Calculated properties

| compound | symmetry | case | theory | result | experiment |
|---|---|---|---|---|---|
| SnTiO<sub>4</sub> | P-42<sub>1</sub>m, tetragonal | - | HSE06 | computed electronic band gap 3.53 eV | - |
| thortveitite-type Sc<sub>2</sub>Si<sub>2</sub>O<sub>7</sub> | - | temperature: 300 | r²SCAN | c-axis lattice thermal conductivity at room temperature from the Boltzmann transport equation with r2SCAN 10.73 W/m·K; r2SCAN lattice thermal conductivity to linear CTE ratio κ<sub>L</sub>/α at room temperature 3.74 MW/m | thermal conductivity = 9.3 W/(m K) (polycrystal, 295 K, steady-state thermoreflectance) |